Calculations on electrons in AlV₃O₉ (C2/c) with HSE06+SOC (remark: The electrons are so heavy that they may hop rather than move in bands, which the calculation assumes) yield a thermoelectric power (TEP) at 900 K with doping of 1e+18 per cubic centimetre of -783 uV/K, a thermoelectric power (TEP) at 900 K with doping of 1e+19 per cubic centimetre of -585 uV/K, a thermoelectric power (TEP) at 900 K with doping of 1e+20 per cubic centimetre of -386 uV/K and a thermoelectric power (TEP) at 900 K with doping of 1e+21 per cubic centimetre of -188 uV/K.
Calculations on SmOBr (P4/nmm) (T/K = 300) with r2SCAN+rVV10 yield a third-order force as a percentage of the second-order force for classical thermal displacements of 14, a percentage share of four-phonon interactions in the scattering of heat-conducting phonons of 9 and a coherence contribution to lattice thermal conductivity in percent of 2.
With r2SCAN, we obtain for BaMnAsF (P4/nmm) (T/K = 600) a median MFP of heat-carrying phonons of 16 nm, a thermal-conductivity-weighted median phonon group velocity of 2.1 km s⁻¹ and a median relaxation time of heat-carrying phonons of 7.2 ps.
Calculations on Ag₂GeTe₃ (Cmc2₁) with r2SCAN+SOC (remark: The undoped crystal's own electrons and holes change the coefficient by 10 μV/K or more up to 10¹⁸ per cm³ at 300 K, up to 10¹⁹ at 600 K and up to 10²⁰ at 900 K, and the second set's often at heavier doping and lower temperature too. Those values, of which some even have their sign reversed, hang on the gap, and on giving electrons and holes the same relaxation time. r2SCAN usually makes a gap too narrow. HSE06 gives these bands a gap of 0.44 eV) yield an undoped thermopower at 300 K with ∇T along a of -265 uV/K, an undoped thermopower at 600 K with ∇T along a of -211 uV/K, an undoped thermopower at 900 K with ∇T along a of -153 uV/K, an intrinsic b-axis thermopower at 300 K of -124 uV/K, an intrinsic b-axis thermopower at 600 K of -37 uV/K and an intrinsic b-axis thermopower at 900 K of 22 uV/K.
Calculations on CsFeF3 (C2/c) with r2SCAN+U (remark: without LO-TO splitting) yield a highest Γ-point phonon frequency of 473 1/cm.
With r2SCAN+SOC, we obtain for holes in AgSnSeF (P4/nmm) (remark: The undoped crystal's own electrons and holes change the coefficient by 10 μV/K or more up to 10¹⁸ per cm³ at 900 K, and the second set's often at heavier doping and lower temperature too. Those values hang on the gap, and on giving electrons and holes the same relaxation time. r2SCAN usually makes a gap too narrow. HSE06 gives these bands a gap of 1.60 eV) a (PF/τ)_max (300 K) of 38 ×10¹⁰ W/(m K² s), a (PF/τ)_max (600 K) of 70 ×10¹⁰ W/(m K² s) and a (PF/τ)_max (900 K) of 92 ×10¹⁰ W/(m K² s).
Calculations on calcite CaCO3 (R-3c) with r2SCAN yield a root-mean-square displacement of Ca along one axis at 298 K of 0.097 Å, a root-mean-square displacement of C along one axis at 298 K of 0.093 Å and a root-mean-square displacement of O along one axis at 298 K of 0.124 Å.
With r2SCAN+U, we obtain for K₂Co₃V₂O₈(OH)₂ (C2/m) a highest lattice vibrational frequency of 3601 1/cm, a frequency of the uppermost LO branch as q → 0 of 3600 1/cm, a phonon band center of 492 1/cm, an equivalent Debye temperature for the first phonon frequency moment of 943 K, a largest phonon DOS gap of 2616 1/cm and a zero-point vibrational energy (ZPVE) of 91.4 meV per atom.
With r2SCAN and r2SCAN+rVV10, we obtain for MoTe₂ (P6̄m2) an electronic contribution to the dielectric constant of 13.0, an ionic part of the relative permittivity of 0.97, a n of 3.61, a birefringence of 1.832, a normal-incidence reflectance below the band gap of 0.320 and an electronic part of the polarisability (αel) of 16.2 Å³ per formula unit. Experimentally, MoTe2 (2H, P63/mmc) has an electronic permittivity of 8.4 (along c, 77 K, derived from reflectance at 1.6 um, liquid-nitrogen temperature) and a refractive index of 3.3 (at 1550 nm, along c, spectroscopic ellipsometry). Experimentally, MoTe2 (P63/mmc) has a size of the birefringence of 1.54 (roughly, negative, for light of 1,550 nm, by spectroscopic ellipsometry, on exfoliated multilayer flakes).
Calculations on Ba₂SiSe₅ (Cm) with r2SCAN+rVV10 and r2SCAN yield a maximum longitudinal piezoelectric modulus e of 0.93 C m⁻², an effective d33 along the optimum direction of 24.3 pC/N, an unsigned hydrostatic piezo coefficient dh of 8.6 pC/N, a largest longitudinal piezoelectric voltage constant of 175 mV m/N, a largest squared electromechanical coupling coefficient for thickness vibration of 10.7 % and a maximum e31,f of a clamped film of 0.75 C m⁻².
Calculations on Na₂MoO₂F₄ (P2₁/c) with r2SCAN yield an average on-site IFC (Na) of 53 N/m, an average on-site IFC (Mo) of 885 N/m, an average on-site IFC (O) of 302 N/m and an average on-site IFC (F) of 123 N/m.
Calculations on BaPtP (P2₁3) with r2SCAN yield a DOS at EF with SOC of 0.29 per eV per atom.
Calculations on ZnGaVO₄ (C2/m) with r2SCAN+U yield a root-mean-square displacement of Zn along one axis at 298 K of 0.072 Å, a root-mean-square displacement of Ga along one axis at 298 K of 0.064 Å, a root-mean-square displacement of V along one axis at 298 K of 0.061 Å and a root-mean-square displacement of O along one axis at 298 K of 0.070 Å.
With r2SCAN, we obtain for NaAl(CO₃)(OH)₂ (Imma) (T/K = 300) a median MFP of heat-carrying phonons of 7.9 nm, a thermal-conductivity-weighted median phonon group velocity of 3.2 km s⁻¹ and a median relaxation time of heat-carrying phonons of 2.4 ps.
Calculations on Rb₂KInF₆ (I4/m) with HSE06 yield an electronic contribution to the dielectric constant of 1.99, a n of 1.41, a birefringence of 0.008, a normal-incidence reflectance below the band gap of 0.029 and an electronic part of the polarisability (αel) of 11.0 Å³ per formula unit.
Calculations on InAl3(BO3)4 (R32) with r2SCAN yield a highest LO frequency of the IR-active modes of 1453 1/cm.